Computed values

La₄Te₂Se₂H₃F (Cm) by HSE06 → density 6.341 g/cm³, mean distance to the nearest neighbour 2.663 Å, lattice constant a 18.62 Å, lattice constant b 4.174 Å, lattice constant c 7.245 Å, β of the conventional cell 112.9 °
Mg₂NiCu₃ (R3̄m), on the lattice of Mg2IrCu3 by r2SCAN → resistivity from phonons at 300 K (in the basal plane) 6.086 μΩ cm, resistivity from phonons at 300 K (along c) 17.76 μΩ cm, electron-phonon coupling constant λ 0.178, electrons' mean free path at 300 K 18.77 nm
HfTa2Zr3N6 (P-6m2), on the lattice of HfTa2Nb3N6 by PBEsol → resistivity from phonons at 300 K (in the basal plane) 34.27 μΩ cm, electron-phonon coupling constant λ 0.442, electrons' mean free path at 300 K 5.756 nm
Ta2GeSi3 (Cm) by PBEsol+SOC → density of states within about 0.2 eV of the Fermi level 0.276 states/eV per atom
RbKSb2S4 (C2), -0.8% biaxial strain in the (001) plane by PBEsol → lowest optical phonon at the zone centre (negative if imaginary) 41.84 cm⁻¹
Ta2Ni4Al5Ge (I4/mmm) by PBEsol → density of states within about 0.4 eV of the Fermi level 0.353 states/eV per atom, shear modulus (Hill average) 77.83 GPa, Young's modulus (Hill average) 202.8 GPa, highest zone-centre vibration of the computed cell 339.4 cm⁻¹, energy of mixing from TaNi2Al3 and TaNi2Ge3 in the P4/mmm structure -0.202 meV/atom, Poisson's ratio (Hill average) 0.303
SrZrSi2O7 (C2), on the lattice of SrZrGe2O7 by HSE06+BSE → binding energy of the lowest direct exciton 1.452 eV, energy of the lowest bright exciton 4.840 eV, refractive index at 589 nm with excitons 1.901
NiAl5 (I4/mcm) by WC → density of states within about 0.4 eV of the Fermi level 0.283 states/eV per atom
Ag₂CuTaTe₄ (P4̄2m), at 1.5 GPa by SevenNet-l3i5 (machine-learned potential) → volume 30 Å³/atom
CaZnOS (calcium zinc oxysulfide) (P6₃mc) by r2SCAN → static dielectric constant 10
Ti (Fddd) by GFN1-xTB (tight binding) (remark: doubtful: it relaxed to a cell whose proportions differ from the given one's by over 8%) → volume 19 Å³/atom [measured: Ti (P63/mmc): volume = 17.64 Å³/atom (diffraction)]
Mg₂Ge₂PBi₃ (C2), +6.75% shear strain between [001] and [010] by r2SCAN → lowest optical phonon at the zone centre (negative if imaginary) 28.49 cm⁻¹
Sn₂BiSbS₅ (R3m) by LDA → volume 24 Å³/atom
Ti₂VNi (P4/mmm) by r²SCAN+rVV10 → density of states within about 0.2 eV of the Fermi level 1.074 states/eV per atom, mean Fermi velocity 3.183 10⁵ m/s
Mg2Si2PSb3 (C2) by HSE06 → electron effective mass 0.29 m_e
Cr₆Al₂GaC₃ (C2/m) by MS-PBEl (remark: doubtful) → formation energy 0.0 eV/atom
kesterite-type copper zinc germanium sulfide, -1.5% biaxial strain in the (110) plane by HSE06 → lowest optical phonon at the zone centre (negative if imaginary) 73.18 cm⁻¹
Cd₂Mg₂STe₃ (Pmm2) by PBEsol (remark: doubtful) → mean electronic relative permittivity 6.694, mean lattice thermal conductivity at 300 K 3.737 W/(m K), mean lattice thermal conductivity at 300 K with a single isotope of each element 3.799 W/(m K), long-wavelength refractive index (mean over directions) 2.587
CuCN (R3m) by AFQMC → cohesive energy 5.018 eV/atom
CsNiH (Cmcm) by PBEsol → formation energy 0.1 eV/atom
TiZr₃O₈ (I4̄2m) by HSE06 → calculated smallest direct gap 5.203 eV
ZrRuCoSi₂ (I4̄m2) by LAK → formation energy -0.7 eV/atom
Cu₂Au₇ (P3̄1m) by r2SCAN → volume 16 Å³/atom
FrFeF₆ (R3̄) by HSE06 → calculated band gap 4.1 eV